Computed values

Calculations on TiNbCP in R3m with PET-OMat-S (machine-learned potential) yield a lowest optical phonon at the zone centre (negative if imaginary) of 199.8 cm⁻¹.
With LDA, we obtain for Bi₂Te₂S in R3m a lowest optical phonon at the zone centre (negative if imaginary) of 44.53 cm⁻¹.
With PET-OMAD-S (machine-learned potential), we obtain for Sc₅AlN₆ in Cm a lowest optical phonon at the zone centre (negative if imaginary) of 150.0 cm⁻¹.
Calculations on octalithium stannate (Li₈SnO₆) in P6₃cm with MACE-MPA-0+D3(BJ) (machine-learned potential) yield a lowest optical phonon at the zone centre (negative if imaginary) of 94.91 cm⁻¹.
With PBE, we obtain for NiSi2 in Fm-3m (-0.75% biaxial strain in the (001) plane) a lowest optical phonon at the zone centre (negative if imaginary) of 297.8 cm⁻¹.
With SevenNet-l3i5 (machine-learned potential), we obtain for BaPbZr₂O₆ in P4/mmm a lowest optical phonon at the zone centre (negative if imaginary) of -108.1 cm⁻¹.
Calculations on ordered AlP₀.₅As₀.₅ in P4̄m2 with RPBE yield a lowest optical phonon at the zone centre (negative if imaginary) of 123.6 cm⁻¹.
With MACE-MPA-0 (machine-learned potential), we obtain for FeCoPdNi in Pmm2 a lowest optical phonon at the zone centre (negative if imaginary) of 88.87 cm⁻¹.
Experiment gives unstrained SiO2 (amorphous) an electronic permittivity of 2.098 (extrapolated from visible refractive index, refractive index dispersion). Experiment gives unstrained SiO2 (quartz, P3121) a refractive index of 1.55 (visible range) and a size of the birefringence of 0.009 (approximate value). Calculations on SiO2 in P6522 (+1.5% uniaxial strain along [0001], other dimensions held) with PBEsol yield a lowest optical phonon at the zone centre (negative if imaginary) of 19.86 cm⁻¹, a mean electronic relative permittivity of 2.007, a long-wavelength refractive index (mean over directions) of 1.417 and a birefringence (extraordinary less ordinary index) of 0.010.
With EAM (force field), we obtain for Al₃Co in Pm3̄m a lowest optical phonon at the zone centre (negative if imaginary) of 180.2 cm⁻¹.
Experiment gives SnS2 (P-3m1) an electronic permittivity of 7.6 (in the basal plane, infrared reflectivity). With PBE+D3(BJ), we obtain for 2H-SnS2 in P-3m1 a lowest optical phonon at the zone centre (negative if imaginary) of 199.6 cm⁻¹ and a mean electronic relative permittivity of 8.056.
With SevenNet-l3i5 (machine-learned potential), we obtain for Fe₂CoNi in P2/m a lowest optical phonon at the zone centre (negative if imaginary) of 106.7 cm⁻¹.
Calculations on ordered Cd₀.₅Zn₀.₅Te in P3m1 with PBEsol yield a lowest optical phonon at the zone centre (negative if imaginary) of 30.84 cm⁻¹.
Calculations on ScInNb2O8 in P2 with MACE-MPA-0 (machine-learned potential) yield a lowest optical phonon at the zone centre (negative if imaginary) of 115.4 cm⁻¹.
With PBEsol, we obtain for yttrium tantalate (YTaO₄) in P4̄m2 a lowest optical phonon at the zone centre (negative if imaginary) of -166.9 cm⁻¹.
With PET-OMat-S (machine-learned potential), we obtain for Cs₃NbAl₂Ge₃ in P6̄2m a lowest optical phonon at the zone centre (negative if imaginary) of 51.06 cm⁻¹.
Calculations on wurtzite GaN in P63mc (+1.5% uniaxial strain along [11-20]) with GFN1-xTB (tight binding) yield a lowest optical phonon at the zone centre (negative if imaginary) of 96.70 cm⁻¹.
Calculations on pyrite-type CdS₂ with PBEsol yield a lowest optical phonon at the zone centre (negative if imaginary) of 48.30 cm⁻¹.
As measured, ZrO2 (baddeleyite, P21/c) at ambient pressure has a size of the birefringence of 0.07 (greatest minus least index). As measured, ZrO2 (cubic, Fm-3m) at ambient pressure has an electronic permittivity of 4.8 and a refractive index of 2.15 (probably yttria-stabilised). Calculations on cubic ZrO2 in Fm-3m (at 2.5 GPa) with PBE yield a lowest optical phonon at the zone centre (negative if imaginary) of 231.7 cm⁻¹, a mean electronic relative permittivity of 5.803, a long-wavelength refractive index (mean over directions) of 2.409 and a birefringence (extraordinary less ordinary index) of 0.000.
With PET-OMat-S (machine-learned potential), we obtain for ordered Ge₀.₂₅Si₀.₇₅ in C2/m (at 1 GPa) a lowest optical phonon at the zone centre (negative if imaginary) of 90.59 cm⁻¹.
With PET-OMat-S (machine-learned potential), we obtain for MgAgP in P-62m a lowest optical phonon at the zone centre (negative if imaginary) of 38.59 cm⁻¹.
Calculations on Rb₂TaNbO₆ in Fm3̄m with PBEsol yield a lowest optical phonon at the zone centre (negative if imaginary) of -164.1 cm⁻¹, a mean electronic relative permittivity of 6.303, a long-wavelength refractive index (mean over directions) of 2.511 and a birefringence (extraordinary less ordinary index) of 0.000.
With PBEsol, we obtain for fluorite-type PtIn₂ (+2% biaxial strain in the (001) plane, other dimensions held) a lowest optical phonon at the zone centre (negative if imaginary) of 123.2 cm⁻¹.
With PBE, we obtain for spinel CdAl2O4 in Fd-3m a lowest optical phonon at the zone centre (negative if imaginary) of 135.0 cm⁻¹.
With CHGNet 0.3.0 (machine-learned potential), we obtain for ZnTeO4 in P2/c a lowest optical phonon at the zone centre (negative if imaginary) of 82.78 cm⁻¹.
Calculations on BiPSe4 in Cmcm with PBEsol yield a lowest optical phonon at the zone centre (negative if imaginary) of -50.64 cm⁻¹.
Calculations on Sc₂GaN₃ in Immm with PET-OMat-S (machine-learned potential) yield a lowest optical phonon at the zone centre (negative if imaginary) of 54.89 cm⁻¹.
As measured, CaF2 (Fm-3m) has a refractive index of 1.41 (3-5 um infrared band) and a size of the birefringence of 0.0025 (evaporated film, from columnar microstructure, optic axis normal to film). As measured, CaF2 (fluorite, Fm-3m) has an electronic permittivity of 2.05 (300 K, FT-IR reflectivity and transmittance with Lorentz fit). With PBE, we obtain for calcium fluoride (CaF₂) in P4₂/mnm a lowest optical phonon at the zone centre (negative if imaginary) of 58.56 cm⁻¹, a mean electronic relative permittivity of 2.076, a long-wavelength refractive index (mean over directions) of 1.441 and a birefringence (extraordinary less ordinary index) of 0.035.
Calculations on Sr2GeReO6 in P-3m1 with SevenNet-l3i5 (machine-learned potential) (remark: not the ground state) yield a lowest optical phonon at the zone centre (negative if imaginary) of -97.65 cm⁻¹.
With SevenNet-l3i5 (machine-learned potential), we obtain for SnGe₂S₃ in P3m1 (remark: doubtful: it relaxed to a cell whose proportions differ from the given one's by over 8%) a lowest optical phonon at the zone centre (negative if imaginary) of 42.78 cm⁻¹.
With SevenNet-0 (machine-learned potential), we obtain for SrAl₂SnO₆ in R32 a lowest optical phonon at the zone centre (negative if imaginary) of -213.9 cm⁻¹.
Calculations on ordered Ga₀.₅Al₀.₅P in P3m1 with PBEsol yield a lowest optical phonon at the zone centre (negative if imaginary) of 88.34 cm⁻¹.